Computed values

As measured, NaH3Se2O6 (P21/c) has an optical gap of 4.95 eV (α, single crystal, 293 K, optical absorption edge). We ran an optimally tuned hybrid with spin-orbit coupling on sodium trihydrogen selenite (P2₁/c) (with r2SCAN cell and atomic positions) and found that its calculated direct band gap is 7.50 eV. We ran rVV10 on rock-salt TiN (Fm-3m) (remark: without LO-TO splitting) and found that its maximum zone-center phonon frequency (no LO-TO splitting) is 496 cm⁻¹. We ran AM05 on Zr3Al (Pm-3m) and found that its elastic stiffness constant C33 is 156 GPa, its elastic stiffness constant C44 is 81.4 GPa and its elastic stiffness constant C66 is 81.4 GPa. In the lab, RhGa (Pm-3m) shows a formation enthalpy of -146.4 kJ/mol (powder, high-temperature direct synthesis calorimetry). We ran RPBE on CsCl-type RhGa and found that its formation enthalpy is -0.7 eV atom⁻¹. When rock-salt calcium telluride is calculated with vdW-DF3-opt2, the elastic stiffness constant C33 is 95.0 GPa, the elastic stiffness constant C44 is 19.3 GPa and the elastic stiffness constant C66 is 19.3 GPa. When hexagonal holmium manganite (P6₃cm) is calculated with PBE0, the compression modulus is 175 GPa. When NaAsSe2 (Pbca) is calculated with HSE06+D3, the formation enthalpy is -0.6 eV atom⁻¹. When LaPt (Cmcm) is measured, a = 3.974, b = 11.037, c = 4.558 Å (on the paper's own axes). We ran PBE+D3 on LaPt (Cmcm) and found that its lattice parameter a is 3.937 Å, its length of lattice vector b is 11.014 Å and its c is 4.530 Å.